Crystal  Symmetry  Case  Theory  Volume [Å³ per atom]  measured
Ba₄SnTeS₄  P4/nmm, #129  -  r2SCAN  33.1  -
Ti₂In  P3̄m1, #164  -  r2SCAN  18.7  -
FeSbO4  P21/c  -  r2SCAN+rVV10  11.0  -
LiVN₂  P4/nmm, #129  -  r2SCAN  10.9  -
Pd2TlBi  P4/nmm  -  PBE  24.4  -
sodium tetrathioantimonate  I4̄2m, #121  -  PBE  29.5  Na3SbS4 (P-421c): volume = 23.39 Å³/atom (diffraction)
Rb₄LiFe₂O₈  Pmn2₁, #31  -  r2SCAN+U  17.3  -
manganic fluoride  C2/c, #15  -  r2SCAN+U  12.7  volume = 12.55 Å³/atom (diffraction)
arsenious oxide  P321, #150  -  r2SCAN+D4  17.9  As2O3 (P21/c): volume = 16.56 Å³/atom (diffraction)
Ba₃Gd₄O₉  R32, #155  -  r2SCAN  17.7  -
Pd  Fm-3m  no spin  PBE  15.3  Pd (Fm-3m): volume = 14.75 Å³/atom (diffraction)
RuTe2  Pa-3  -  PBEsol  21.6  volume = 21.75 Å³/atom (diffraction)